DFT results

Hf3 Nb2 O10 in No. 139, +2.4% biaxial strain in the (001) plane | r2SCAN (remark: doubtful: the average over energy may be far from the value at the Fermi level itself, and can even change the other way) | density of states within about 0.4 eV of the Fermi level: 0.512 states/eV per atom
HfWO5 in I4mm | PBE | lattice constant a: 5.330 Å | lattice constant c: 9.693 Å | density: 5.335 g/cm³ | mean distance to the nearest neighbour: 1.876 Å
Pb6 Se1 Te5 in No. 164, -1% uniaxial strain along [11-20] | PBEsol (remark: doubtful) | hole mass (harmonic mean over directions): 0.104 m_e
matlockite-type BaFCl in P4/nmm | PBE | volume: 24.1 Å³/atom; vs lab value: volume = 23.56 Å³/atom (diffraction)
Gd2 S1 Se2 in No. 187 | rSCAN | mean electron mass: 0.72 m_e
Al2PSb in R3m, at 0.5 GPa | HSEsol | calculated band gap: 1.05 eV
Ga3AlO6 in Cm, -1.5% biaxial strain in the (010) plane | revPBE (remark: doubtful) | hole mass (harmonic mean over directions): 0.878 m_e
Fe1 O8 Rb1 Si3 in No. 5 | PBE+U | lattice constant a: 9.083 Å | lattice constant b: 13.70 Å | lattice constant c: 7.313 Å | β of the conventional cell: 115.3 °
Ge5 Si9 in No. 8, +2.4% shear strain between [001] and [010] | HSE06@PBE | calculated smallest direct gap: 1.537 eV
Au2 Bi4 La1 Y1 in No. 99 | PET-OMat-S (machine-learned potential) | bulk modulus: 56 GPa
Hf1 O8 Si3 in No. 12 | PBEsol | hole mass (harmonic mean over directions): 1.528 m_e
ordered In0.875Ga0.125As in No. 6 | LDA | energy of formation: -0.21 eV/atom